Calculated properties

Compound  Space group  Theory  Average plasma frequency [eV]  measured
technetium thallium sulfide (Tc$_3$Tl$_2$S$_2$)  C2/m, monoclinic  r2SCAN+rVV10, from the Fermi surface  2.37  -
magnesium zirconium antimonide (MgZrSb)  I4/mmm, tetragonal  r2SCAN, from the Fermi surface  4.39  -
Sc-Mg-Ni compound Sc$_3$MgNi$_4$  R-3m, rhombohedral  r2SCAN, from the Fermi surface  5.47  -
Li-Sr-Cd compound Li$_3$Sr$_3$Cd  Imm2, orthorhombic  r2SCAN, from the Fermi surface  3.48  -
barium tantalum sulfide (Ba$_2$TaS$_4$)  I4/mmm, tetragonal  r2SCAN+rVV10, from the Fermi surface  2.61  -
C40 niobium disilicide  -  r2SCAN, from the Fermi surface  3.44  plasma energy 2.3 eV (optical)
B33 ZrAl  -  r2SCAN, from the Fermi surface  4.50  -
Pd3Se2  R32  r2SCAN, from the Fermi surface  3.42  -
Sc$_2$GeTe  R-3m, rhombohedral  r2SCAN, from the Fermi surface  2.18  -
3R-niobium diselenide  R3m, rhombohedral  r2SCAN, from the Fermi surface  2.77  NbSe2 (P63/mmc): plasma energy 1.21 eV (along c, conductivity sum rule to 8)
Sc-Ni-Cu compound ScNiCu  Cmcm, orthorhombic  r2SCAN, from the Fermi surface  4.21  -
scandium zirconium nitride (Sc$_2$ZrN$_3$)  C2/m, monoclinic  r2SCAN, from the Fermi surface  5.56  -
Mg-Ti compound MgTi$_3$  P6$_3$/mmc, hexagonal  r2SCAN, from the Fermi surface  1.89  -
Sr-Ag-Cd compound SrAg$_4$Cd  Cmmm, orthorhombic  r2SCAN, from the Fermi surface  6.19  -
rock-salt CdTe  Fm-3m  r2SCAN+rVV10, from the Fermi surface  3.27  -
Ti$_4$C$_3$N  R-3m, rhombohedral  r2SCAN, from the Fermi surface  4.48  -
Ca2YIr4Ge4  I-42m  r2SCAN, from the Fermi surface  2.58  -
SrGa3Ge  I4mm  r2SCAN+rVV10, from the Fermi surface  5.31  -
Sc$_6$SbSe$_5$  C2/m, monoclinic  r2SCAN, from the Fermi surface  3.95  -
cobalt digermanide  Cmce, orthorhombic  r2SCAN, from the Fermi surface  3.62  -
nickel palladium sulfide (Ni$_2$PdS$_4$)  Imma, orthorhombic  r2SCAN+rVV10, from the Fermi surface  2.52  -
Pd-Ag-Al compound Pd$_2$Ag$_2$Al  I4/mmm, tetragonal  r2SCAN, from the Fermi surface  6.70  -
bismuth tantalum sulfide (Bi$_2$Ta$_3$S$_6$)  P6$_3$/mcm, hexagonal  r2SCAN, from the Fermi surface  2.48  -
Rh-Au-Sn compound RhAuSn$_2$  P-3m1, trigonal  r2SCAN, from the Fermi surface  6.91  -
Hf3MoC4  R-3m  r2SCAN, from the Fermi surface  2.82  -
Hf4NiP  P4/mcc  r2SCAN, from the Fermi surface  2.95  -
Ta2CoSi2  C2/m  r2SCAN+rVV10, from the Fermi surface  2.02  -
Li3InGe  R3m  r2SCAN+rVV10, from the Fermi surface  2.92  -
vanadium aluminum carbide MAX phase  P6$_3$/mmc, hexagonal  r2SCAN, from the Fermi surface  4.07  -
YCu2P2  P-3m1  r2SCAN, from the Fermi surface  4.78  -
Ta-Au-Al compound Ta$_2$AuAl$_3$  P6$_3$/mmc, hexagonal  r2SCAN, from the Fermi surface  2.68  -
yttrium rhodium gallium germanide (YRhGa$_3$Ge)  I4/mmm, tetragonal  r2SCAN, from the Fermi surface  4.34  -